Computed values

rhombohedral Ti2Si (titanium silicide) (space group R-3m)
functional: DFT-PBE
cell volume per atom: 17.5 Å3/atom

cubic strontium copper tungstate (space group Fm-3m)
functional: PET-OMAD-S (machine-learned potential)
cell volume per atom: 12.3 Å3/atom
experiment: Sr2CuWO6 (I4/m): volume 12.32 Å³/atom (diffraction)

RhCoAl2 (space group Fm-3m)
functional: DFT (LDA)
cell volume per atom: 12.0 Å3/atom

cubic In4PAs3 (space group P-43m)
functional: PET-OMAD-S (machine-learned potential)
cell volume per atom: 27.5 Å3/atom

Sc2Ge2Te5 (space group P-3m1), -0.75% biaxial strain in the (0001) plane
functional: rev-vdW-DF2
cell volume per atom: 28.3 Å3/atom

rhombohedral boron subphosphide (space group R-3m), +2% equibiaxial strain in (10-10)
functional: DFT-PBEsol
cell volume per atom: 9.0 Å3/atom

ScGeSbTe4 (space group Cccm)
functional: SevenNet-0 (machine-learned potential)
cell volume per atom: 31.0 Å3/atom

KLaTi2O6 (space group P4/mmm)
functional: DFT-PBE
cell volume per atom: 12.2 Å3/atom

Mo2CoPdSi2 (space group R-3m)
functional: DFT (LDA)
cell volume per atom: 15.2 Å3/atom

TiTaAl4 (space group Amm2), -1% uniaxial strain along [010]
functional: PET-MAD-S 1.6 (machine-learned potential)
cell volume per atom: 15.6 Å3/atom

cubic Co-Cu-Al compound CoCuAl (space group F-43m)
functional: DFT (LDA)
remark: doubtful
cell volume per atom: 13.2 Å3/atom

trigonal CdZn5S5Se (space group P3m1), +1% equibiaxial strain in (11-20)
functional: Stillinger-Weber (force field)
cell volume per atom: 21.3 Å3/atom

monoclinic WMoSi4 (tungsten molybdenum silicide) (space group P2), +1.5% equibiaxial strain in (100)
functional: DFT-PBEsol
cell volume per atom: 13.6 Å3/atom

orthorhombic Ti-W-Cu compound TiWCu2 (space group Pmm2)
functional: DFT-PBE
cell volume per atom: 14.3 Å3/atom

GeSi2N4 (space group P21/m), at 15 GPa
functional: PET-OMAD-S (machine-learned potential)
cell volume per atom: 10.4 Å3/atom

Nb (space group I4/mmm)
functional: MACE-MPA-0 (machine-learned potential)
cell volume per atom: 18.4 Å3/atom
experiment: Nb (Im-3m): volume 18.07 Å³/atom (diffraction)